First-principles data

With HSE06, we obtain for HfPtNiGa (space group F-43m) (remark: without LO-TO splitting) a highest-frequency Γ mode without LO–TO splitting of 165 cm-1.
Calculations on Au4Ni3 (space group I4/mmm) with EAM (force field) yield a GH of 31.91 GPa, a Young's modulus (Voigt–Reuss–Hill average) of 89.29 GPa, a single-crystal elastic constant C11 of 191.2 GPa, a single-crystal elastic constant C12 of 117.3 GPa, a single-crystal elastic constant C13 of 141.3 GPa and a single-crystal elastic constant C33 of 149.9 GPa.
With HSE06+BSE, we obtain for tetragonal Cs2BaCl2Br2 (space group I4/mmm) an Eb^exc of the direct-exciton ground state of 1.169 eV, a lowest bright exciton energy of 4.243 eV and a refractive index n at 589 nm with electron-hole interaction of 1.748.
Calculations on Ca6AgAuAl4 (space group I4/mmm) with SOGGA (remark: doubtful: it includes the strain energy of another functional's geometry) yield an E_form of -0.25 eV per atom.
Calculations on greenockite (CdS) with optB86b-vdW yield a softest optical mode frequency at q = 0 (negative if unstable) of 41.13 cm-1.
With PBEsol, we obtain for orthorhombic Mo3Cu (space group Cmmm) an E_form of 0.15 eV per atom.
With LDA, we obtain for RePt3 (space group I4/mmm) (remark: without LO-TO splitting) a highest-frequency Γ mode without LO–TO splitting of 195 cm-1.
With SCC-DFTB (tight binding), we obtain for hexagonal diamond Si (space group P6_3/mmc) (-1.5% biaxial strain in the (0001) plane) a softest optical mode frequency at q = 0 (negative if unstable) of 124.5 cm-1.
With HSE06, we obtain for rhombohedral Ba2CaB2O6 (space group R-3m) a calculated energy band gap of 6.00 eV.
With r2SCAN, we obtain for trigonal Cu2Al3 (space group P-3m1) (+2% uniaxial strain along [11-20]) a V/N of 14.7 Å3/atom.
Calculations on rhombohedral Ca2BiBr (space group R-3m) with r2SCAN yield a V/N of 33.0 Å3/atom.
Calculations on tetragonal AgGa2PTe2 (space group I-4m2) with r2SCAN yield a V/N of 26.8 Å3/atom.
Calculations on monoclinic AgGaSeTe (space group Cc) with PBEsol (remark: doubtful: the gap is so narrow that the bands may be inverted) yield a hole effective mass mh* harmonically averaged over directions of 0.073 m0.
Calculations on orthorhombic Ga2Al2As3Sb (space group Cmm2) (+1% uniaxial strain along [010]) with HSE06 yield a calculated minimum direct band gap of 1.096 eV, a strain energy of 0.811 meV per atom and a tension-positive uniaxial stress of 1.058 GPa.
With SevenNet-l3i5 (machine-learned potential), we obtain for tetragonal Zr2N2O (space group I4/mmm) a softest optical mode frequency at q = 0 (negative if unstable) of 157.8 cm-1.
Calculations on cubic Sr6HfO8 (space group Fm-3m) with PBEsol yield an εs of 14.3.
With rVV10, we obtain for trigonal ZrSn2Se4Te2 (space group P3m1) (+1.5% biaxial strain in the (0001) plane) (remark: without LO-TO splitting) a highest-frequency Γ mode without LO–TO splitting of 215 cm-1.
With r2SCAN, we obtain for trigonal Zr3C2 (space group P-3m1) (-1.5% biaxial strain in the (11-20) plane) a softest optical mode frequency at q = 0 (negative if unstable) of 122.3 cm-1.
With r2SCAN, we obtain for rhombohedral CdB2SiO6 (space group R-3) (remark: without LO-TO splitting) a highest-frequency Γ mode without LO–TO splitting of 1263 cm-1.
Calculations on cubic K2HfTeO6 (space group Fm-3m) (+2.4% uniaxial strain along [001]) with SevenNet-l3i5 (machine-learned potential) yield a V/N of 13.4 Å3/atom.
Calculations on orthorhombic InAl2B2As5 (space group Imm2) with HSE06 yield a calculated energy band gap of 0.75 eV.
With BEEF-vdW, we obtain for tetragonal Rh2ZnIn (space group P4/mmm) a softest optical mode frequency at q = 0 (negative if unstable) of 121.8 cm-1.
With r2SCAN, we obtain for tetragonal NbAu4 (space group I4/m) (-2.4% uniaxial strain along [001]) a softest optical mode frequency at q = 0 (negative if unstable) of 74.50 cm-1.
With LDA, we obtain for trigonal CrGa2S4 (space group P-3m1) a calculated energy band gap of 0.00 eV.
Calculations on tetragonal Pr2Zr2O5S2 (space group I4/mmm) with PBEsol yield a V/N of 17.0 Å3/atom.
With SG4, we obtain for Al2GeS (space group I-42d) a CBM effective mass of 0.29 m0.
Calculations on tetragonal Sc2TiAlC (space group P4/mmm) with r2SCAN yield a calculated energy band gap of 0.00 eV.
With MACE-MPA-0 (machine-learned potential), we obtain for ScZrRh2 (space group P4/mmm) a GH of 40.54 GPa, a Young's modulus (Voigt–Reuss–Hill average) of 111.0 GPa, a single-crystal elastic constant C11 of 184.9 GPa, a single-crystal elastic constant C12 of 109.5 GPa, a single-crystal elastic constant C13 of 122.2 GPa and a single-crystal elastic constant C33 of 191.3 GPa.
Calculations on monoclinic Ge8SnSi (space group Cm) with HSE06 (remark: doubtful: it includes the strain energy of another functional's geometry) yield an E_mix (ref. Ge4Si and Ge4Sn, both C2/m) of 8.371 meV per atom.
With r2SCAN, we obtain for tetragonal B4NAs2Bi (space group I-4) a mass density of 6.725 g/cm3, a mean NN distance of 1.848 Å, a lattice parameter a of 4.713 Å, a cell parameter along the c axis of 9.252 Å and a first-shell ⟨d⟩ at the B site of 1.641 Å.
Calculations on rhombohedral GeTe with r²SCAN+rVV10 yield a V/N of 27.2 Å3/atom. In the lab, GeTe (Fm-3m) shows a volume of 27.27 Å³/atom (diffraction).
Calculations on monoclinic SnGe (space group C2/m) with GFN1-xTB (tight binding) yield a V/N of 28.2 Å3/atom.